compound, space group, case, functional, remark, result, experimental value
Pb₂SbNbO₆, "Amm2, orthorhombic", -, MACE-MPA-0 (machine-learned potential), doubtful: it relaxed to a cell whose proportions differ from the given one's by over 8%, volume 17.3 Å³ per atom, -
FeMn7C2, P4/mmm, -, DFT-PBEsol, doubtful, density of states at the Fermi level 0.877 states/eV per atom; spin polarisation near the Fermi level 57.44 %; largest spin moment on one atom 2.911 μB, -
1T-tin(IV) selenide, -, at 4 GPa, PBE+D3(BJ), -, volume 23.3 Å³ per atom, SnSe2 (P-3m1) at ambient pressure: volume = 25.74 Å³/atom (diffraction)
half-Heusler MgCuBi, F-43m, -, DFT-PBEsol, -, formation energy -0.15 eV per atom, -
Ge2Si3, C2/m, -2% biaxial strain in the (001) plane, GFN1-xTB (tight binding), -, "energy relative to the unstrained cell 8.318 meV/atom; mean in-plane stress, positive in tension -2.954 GPa", -
YGa2AlN4, Pm, -, HSEsol, -, calculated band gap 2.84 eV, -
B3 hafnium mononitride, -, -, DFT-PBEsol, -, density of states within about 0.2 eV of the Fermi level 0.317 states/eV per atom; mean Fermi velocity 7.499 10⁵ m/s; shear modulus (Hill average) 88.31 GPa; Young's modulus (Hill average) 232.2 GPa; energy relative to the rocksalt structure 360.1 meV/atom; Poisson's ratio (Hill average) 0.315, "HfN (Fm-3m): shear modulus = 141 GPa (isotropic average), Poisson's ratio = 0.28 (sound velocity); HfN (rock salt, Fm-3m): Young's modulus = 498 GPa (orientation average from single-crystal elastic constants)"
MoW₂TaS₈, "Pmm2, orthorhombic", -, r2SCAN+rVV10, -, volume 18.4 Å³ per atom, -